TiWVC₃ (No. 156), biaxial ε∥ = -0.5%, (101̄0) plane by r²SCAN → c 7.389 Å, D_calc 9.070 g/cc, average nearest-neighbour interatomic distance 2.122 Å, d_min(W–first shell) 2.152 Å, d_max from W to its first coordination shell 2.163 Å, strain along the (101̄0) plane normal 0.302 %
Li₃CeBi₂ (No. 164), biaxial ε∥ = +0.75%, (101̄0) plane by GGA-PBEsol → c 7.424 Å, D_calc 6.885 g/cc, average nearest-neighbour interatomic distance 2.885 Å, d_min(Ce–first shell) 3.265 Å, d_max from Ce to its first coordination shell 3.761 Å, strain along the (101̄0) plane normal -0.389 % [experimental value: unstrained Li3CeBi2 (P-3m1): a = 4.679, c = 7.478 Å (200 K, diffraction)]